{"formula": "Mg2ZnBN3", "sg": "P6_3/mmc, no. 194", "case": "evaluated at temperature T = 600 K", "xc": "r2SCAN meta-GGA", "frequency below which heat is carried (50%) [cm-1]": 132, "frequency below which heat is carried (90%) [cm-1]": 270}
{"formula": "LaBS3", "sg": "Pna2_1, no. 33", "xc": "r2SCAN meta-GGA", "remark": "signs depend on the cell's orientation", "Pockels coefficient (r42) [pm/V]": -4.61, "Pockels coefficient (r23) [pm/V]": -3.52, "Pockels coefficient (r33) [pm/V]": 2.45, "Pockels coefficient (r13) [pm/V]": -0.07, "Pockels coefficient (r51) [pm/V]": -0.05}
{"formula": "TbCrO4 (terbium chromate(V))", "sg": "I4_122, no. 98", "xc": "r2SCAN+U", "remark": "without LO-TO splitting", "highest zone-center phonon [cm⁻¹]": 897}
{"formula": "SrZrSi3O9", "sg": "P-6c2, no. 188", "case": "evaluated at temperature T = 600 K", "xc": "r2SCAN meta-GGA", "lattice thermal conductivity within one 100 nm grain (a) [W/(m K)]": 1.5, "lattice thermal conductivity within one 100 nm grain (b) [W/(m K)]": 1.5, "lattice thermal conductivity within one 100 nm grain (c) [W/(m K)]": 2.0}
{"formula": "Cu2ZnSnSeS3", "sg": "P1, no. 1", "case": "hole transport", "xc": "HSE06 + SOC", "highest power factor over relaxation time (300 K) [×10¹⁰ W/(m K² s)]": 15, "highest power factor over relaxation time (600 K) [×10¹⁰ W/(m K² s)]": 45, "highest power factor over relaxation time (900 K) [×10¹⁰ W/(m K² s)]": 75}
{"formula": "MnThSe3", "sg": "Cmcm, no. 63", "xc": "r2SCAN and PBEsol+U", "static dielectric constant": 26.9}
{"formula": "Y6CrSi2S14", "sg": "P1, no. 1", "xc": "r2SCAN meta-GGA", "remark": "without LO-TO splitting", "highest zone-center phonon [cm⁻¹]": 565}
{"formula": "Tl2ZnI4", "sg": "P2_1, no. 4", "xc": "r2SCAN+rVV10 and r2SCAN", "largest clamped film e31f [C/m²]": 0.13, "largest harvesting figure [GPa]": 0.16}
{"formula": "Sr2YRuO6", "sg": "P21/c", "case": "at 300 K", "xc": "r2SCAN meta-GGA", "median free path (heat carriers) [nm]": 24, "median speed (heat carriers) [km/s]": 3.0, "median lifetime (heat carriers) [ps]": 7.2}
{"formula": "GaSiPS", "sg": "P3m1, no. 156", "xc": "r2SCAN+rVV10 and r2SCAN", "strongest Raman line [cm-1]": 213, "strongest Raman line percent of area": 56, "strongest Raman line efficiency [×10⁻⁹ per cm per sr]": 2700, "total Raman efficiency [×10⁻⁹ per cm per sr]": 4900, "mean electronic permittivity": 7.11}
{"formula": "Dy2O2(SO4) (dysprosium oxysulfate)", "sg": "C2/c, no. 15", "case": "evaluated at temperature T = 600 K", "xc": "r2SCAN meta-GGA", "median speed (heat carriers along the best direction) [km/s]": 1.8, "median lifetime (heat carriers along the best direction) [ps]": 2.2}
{"formula": "Ti3NbN4", "sg": "Pm-3m, no. 221", "xc": "r2SCAN meta-GGA", "resistivity rise at 300 K [% per K]": 0.39, "resistivity at 77 K [μΩ cm]": 3.2, "resistivity of 8nm wire along best of three axes at 300 K [μΩ cm]": 30, "current weighted mean free path at 300 K [nm]": 2.3, "Drude lifetime at 300 K [fs]": 2.7, "electronic thermal conductivity by Wiedemann Franz at 300 K [W/(m K)]": 28}
{"formula": "ZrRuI6", "sg": "P31m, no. 157", "case": "evaluated at temperature T = 300 K", "xc": "r2SCAN+rVV10", "lattice thermal conductivity [W/(m K)]": 1.4, "isotopically pure lattice thermal conductivity [W/(m K)]": 1.4, "lattice thermal conductivity in 100 nm grains [W/(m K)]": 1.1, "lattice thermal diffusivity [mm²/s]": 1.3, "isochoric heat capacity [MJ/(m³ K)]": 1.12, "heat capacity weighted anharmonic linewidth percent of frequency": 1.9}
{"formula": "ZnGaAlTe4", "sg": "I-4, no. 82", "xc": "r2SCAN and r2SCAN+rVV10", "static dielectric constant": 10.6}
{"formula": "SrCaY4S8", "sg": "R3m", "xc": "r2SCAN+rVV10", "vibrational free energy (50 K) [meV/atom]": 35, "vibrational free energy (100 K) [meV/atom]": 31, "vibrational free energy (200 K) [meV/atom]": 14, "vibrational free energy (298 K) [meV/atom]": -14, "vibrational free energy (600 K) [meV/atom]": -141, "vibrational free energy (1000 K) [meV/atom]": -368}
{"formula": "LiSmEu2O4", "sg": "Pnma, no. 62", "case": "evaluated at temperature T = 600 K", "xc": "r2SCAN meta-GGA", "frequency below which heat is carried (50%) [cm-1]": 49, "frequency below which heat is carried (90%) [cm-1]": 149}
{"formula": "Th2B2C3", "sg": "Pnnm, no. 58", "xc": "r2SCAN meta-GGA", "calculated band gap with spin-orbit coupling [eV]": 0.00}
{"formula": "orthorhombic iron(II) disulfide", "case": "evaluated at temperature T = 600 K", "xc": "r2SCAN meta-GGA", "lattice thermal conductivity [W/(m K)]": 27, "isotopically pure lattice thermal conductivity [W/(m K)]": 28, "lattice thermal conductivity in 100 nm grains [W/(m K)]": 20, "lattice thermal diffusivity [mm²/s]": 9.1, "isochoric heat capacity [MJ/(m³ K)]": 2.92, "heat capacity weighted anharmonic linewidth percent of frequency": 0.43}
{"formula": "Ba2AuScO6", "sg": "Fm-3m, no. 225", "xc": "r2SCAN meta-GGA", "highest polar longitudinal frequency [cm-1]": 701}
{"formula": "VF4", "sg": "P21/c", "case": "at 300 K", "xc": "r2SCAN+U+rVV10", "lattice thermal conductivity within one 100 nm grain (a) [W/(m K)]": 1.5, "lattice thermal conductivity within one 100 nm grain (b) [W/(m K)]": 2.6, "lattice thermal conductivity within one 100 nm grain (c) [W/(m K)]": 3.6}
{"formula": "BaGaAlO4", "sg": "C2", "case": "holes", "xc": "HSE06 + SOC", "Seebeck coefficient at 300 K (doping 1e+18 per cm³) [μV/K]": 650, "Seebeck coefficient at 300 K (doping 1e+19 per cm³) [μV/K]": 453, "Seebeck coefficient at 300 K (doping 1e+20 per cm³) [μV/K]": 262, "Seebeck coefficient at 300 K (doping 1e+21 per cm³) [μV/K]": 110}
{"formula": "Ta3Ge", "sg": "I-4, no. 82", "case": "evaluated at temperature T = 600 K", "xc": "r2SCAN meta-GGA", "remark": "metallic, and in good metals electrons carry most of the heat; the lattice part leaves out scattering by electrons, so may be too high", "lattice thermal conductivity (a) [W/(m K)]": 2.3, "lattice thermal conductivity (b) [W/(m K)]": 2.3, "lattice thermal conductivity (c) [W/(m K)]": 3.8}
{"formula": "Ba2SrSc2O6", "sg": "I4/mmm, no. 139", "xc": "r2SCAN meta-GGA", "strongest infrared line [cm-1]": 304, "strongest infrared line's intensity [km/mol]": 3664, "total infrared intensity [km/mol]": 9331, "highest polar longitudinal frequency [cm-1]": 662}
{"formula": "delta-hafnium mononitride", "xc": "PBEsol + SOC", "plasma energy [eV]": 9.2, "root mean square Fermi speed [×10⁶ m/s]": 1.11, "coupling weighted logarithmic mean phonon energy [meV]": 26, "coupling weighted root mean square phonon energy [meV]": 39, "lambda times mean square phonon energy [meV²]": 1100, "phonon energy below which half of lambda lies [meV]": 19, "experiment": "HfN (Fm-3m): plasma energy = 7.3 eV (film, 295 K, Drude-Lorentz fit to published optical spectra)"}
{"formula": "C11H10Cl2N4OZn", "sg": "Fdd2", "xc": "r2SCAN+rVV10 and r2SCAN", "largest longitudinal e [C/m²]": 0.12, "size of hydrostatic d [pC/N]": 3.8, "largest thickness coupling k2 [%]": 1.5, "largest shear thickness coupling k2 [%]": 5.8, "largest clamped film e31f [C/m²]": 0.13, "largest harvesting figure [GPa]": 0.43}
{"formula": "Al2S3 (aluminium sulfide)", "sg": "R-3c, no. 167", "xc": "r2SCAN meta-GGA", "highest phonon frequency [cm-1]": 487, "highest longitudinal phonon frequency at gamma [cm-1]": 487, "mean phonon frequency [cm-1]": 278, "Debye temperature of the mean phonon frequency [K]": 534, "widest phonon gap [cm-1]": 0, "zero point energy [meV/atom]": 51.8}
{"formula": "Sr2ScPd7P3", "sg": "I-4m2, no. 119", "xc": "r2SCAN meta-GGA", "highest phonon energy [meV]": 41}
{"formula": "MgSnN2", "sg": "I-42d", "xc": "r2SCAN meta-GGA", "remark": "signs depend on the cell's orientation", "Pockels coefficient (r63) [pm/V]": 0.49, "Pockels coefficient (r41) [pm/V]": 0.31}
{"formula": "InAsS", "sg": "P21/m", "xc": "HSE06 + SOC", "undoped conductivity over relaxation time (third, 300 K) [×10¹⁸ per Ω m s]": 5.4, "undoped conductivity over relaxation time (third, 600 K) [×10¹⁸ per Ω m s]": 9.2, "undoped conductivity over relaxation time (third, 900 K) [×10¹⁸ per Ω m s]": 14}
{"formula": "Na2Pd3O4", "sg": "Immm, no. 71", "xc": "HSE06 hybrid DFT", "electronic permittivity": 5.76, "refractive index": 2.40, "birefringence": 0.596, "reflectance below the gap": 0.170, "electronic polarisability [Å³ per formula unit]": 16.1}
{"formula": "PbThI6", "sg": "P-31c", "xc": "r2SCAN+rVV10", "vibrational free energy (50 K) [meV/atom]": 9, "vibrational free energy (100 K) [meV/atom]": -3, "vibrational free energy (200 K) [meV/atom]": -44, "vibrational free energy (298 K) [meV/atom]": -98, "vibrational free energy (600 K) [meV/atom]": -305, "vibrational free energy (1000 K) [meV/atom]": -641}
{"formula": "AlRuF6", "sg": "R-3", "xc": "r2SCAN and HSE06", "strongest infrared line [cm-1]": 579, "strongest infrared line's intensity [km/mol]": 1433, "total infrared intensity [km/mol]": 3108, "highest polar longitudinal frequency [cm-1]": 745}